Calculated properties

Cu₂Fe₅Pd in Imm2 / HISS / calculated energy gap: 0.00 eV
CaTiH₅ in Imma / vdW-DF2 (remark: doubtful: it includes the strain energy of another functional's geometry) / formation energy from the elements: -0.38 eV/atom
PtNi6AgAl8 in Cmmm / PET-OMat-S (machine-learned potential) / minimum optical phonon frequency ω_min at the Γ point (imaginary modes negative): 44.27 1/cm
C₁₄H₈AuSb₆O₂ in P1̄, under 3 GPa pressure / LDA / DOS near EF (about ±0.4 eV): 0.100 states/eV per atom
BaCuO₂ in P4/nmm / GGA-PBEsol / magnetic moment per atom: 0.03 μB/atom
PtTaNbTe₆ in Cm, -3% (001) biaxial strain / HSE / calculated energy gap: 0.00 eV
HfCo8 in I4/mmm / r²SCAN / magnetic moment per atom: 1.39 μB/atom
HfTi₄MoSi₄ in P4/m, -2.4% [110] uniaxial strain / r²SCAN / DOS near EF (about ±0.2 eV): 0.441 states/eV per atom / ΔE vs. the undeformed cell: 7.589 meV atom⁻¹ / uniaxial stress (+ tensile, − compressive): -6.472 GPa
Sr₂Zn₃Ga₄Sn in P4̄m2 / PET-MAD-S 1.6 (machine-learned potential) / volume per atom: 21.3 Å³/atom
chalcopyrite CdGeAs₂ in I4̄2d, -1.2% (100) biaxial strain / PET-OMat-S (machine-learned potential) / volume per atom: 26.1 Å³/atom
Ca₂SnTe₃ in P3̄m1 / HSE / electron band mass: 0.23 m_0
B-Ta₂O₅, +2.25% [100] uniaxial strain / CAM-B3LYP / calculated smallest valence-to-conduction band gap at the same k-point: 7.855 eV; vs experiment: unstrained Ta2O5 (Amm2): band gap 4.0 eV (powder, diffuse reflectance)
MgTiN₂ in I4̄2d / GGA-PBEsol / minimum optical phonon frequency ω_min at the Γ point (imaginary modes negative): 261.4 1/cm / average high-frequency dielectric constant: 6.646 / directionally averaged long-wavelength refractive index: 2.578 / optical anisotropy Δn (ne − no): 0.181
BaMg₂P₂O₈ in P3̄, -2% (0001) biaxial strain / r²SCAN / calculated energy gap: 5.60 eV
La₂Cu₂Au₃ in C2/m / r²SCAN / cell length a: 10.20 Å / b lattice parameter: 4.179 Å / lattice constant c: 7.341 Å / density: 11.31 g/cc / average nearest-neighbor distance ⟨dNN⟩: 2.792 Å / interaxial angle β in the conventional cell: 110.8 degrees
CrIr5 in Cmmm, spins parallel / WC / largest local spin magnetic moment μ_spin: 1.233 μB
SnGe₉ in I4̄m2 / r²SCAN / cell length a: 4.078 Å / lattice constant c: 28.84 Å / density: 5.347 g/cc / average nearest-neighbor distance ⟨dNN⟩: 2.485 Å
TiV₂Mo in Fm3̄m / MACE-MPA-0 (machine-learned potential) / formation energy from the elements: -0.02 eV/atom
HfZrTi₂O₈ in Cm, -2.4% biaxial strain in (001), no Poisson relaxation / GGA-PBEsol / ΔE vs. the undeformed cell: 18.23 meV atom⁻¹ / mean in-plane stress σ∥ (positive = tensile): -9.411 GPa / directionally averaged hole effective mass (harmonic mean): 2.117 m_0
Sc₂CrNi₉ in P4/mmm / AM05+SOC / DOS near EF (about ±0.4 eV): 0.967 states/eV per atom / largest local spin magnetic moment μ_spin: 1.287 μB / maximum absolute m_orb over all atomic sites: 0.015 μB
L21 FeCo₂Ge, -2% (110) biaxial strain / GGA-PBEsol / magnetic moment per atom: 1.35 μB/atom; vs experiment: unstrained FeCo2Ge (Fm-3m): net moment 1.44 μB/atom
AuIn5 in Cmmm / PET-OMat-S (machine-learned potential) / volume per atom: 25.7 Å³/atom
Ba2ZnHgO4 in P2/m / LDA+U / calculated smallest valence-to-conduction band gap at the same k-point: 2.775 eV
RuIrNi₂Al₄ in Pmm2, +2.25% (001) biaxial strain / PET-OMat-S (machine-learned potential) / ΔE vs. the undeformed cell: 13.02 meV atom⁻¹ / mean in-plane stress σ∥ (positive = tensile): 6.816 GPa
Cd₃HgZn₄S₈ in R3m / PET-OMat-S (machine-learned potential) / bulk elastic modulus: 58 GPa
LiAg₂Cl₃ in Fmmm / revTPSS / volume per atom: 20.0 Å³/atom
Hg₂SiSe₄ in I4̄2m, with the lattice vectors of Hg₂SiS₄ / HSE / elastic tensor component C33: 57.70 GPa / elastic tensor component C44: 22.94 GPa / VRH Poisson's ratio: 0.369 / longitudinal wave speed cL in a polycrystal: 3.141 km/s / transverse acoustic velocity vT in polycrystalline form: 1.431 km/s / Debye temperature from elastic constants: 164.3 K
MnIr2Ga4 in R-3m / BEEF-vdW / volume per atom: 15.7 Å³/atom
Bi3InS6 in R3m, at 1 GPa / r2SCAN+D3(BJ) / calculated smallest valence-to-conduction band gap at the same k-point: 1.087 eV
AgZnIn₂ in R3̄m / GGA-PBEsol / bulk elastic modulus: 64 GPa
BeHg₃S₄ in P4̄3m, -1.2% (001) biaxial strain / HSE / density: 6.882 g/cc / average nearest-neighbor distance ⟨dNN⟩: 2.293 Å / shortest Hg–neighbor distance in the first coordination shell: 2.548 Å / d_max from Hg to its first coordination shell: 2.556 Å / perpendicular strain ε⊥ along the (001) normal: 1.530 %
L12 Ni3Ge in Pm-3m / HISS / volume per atom: 10.8 Å³/atom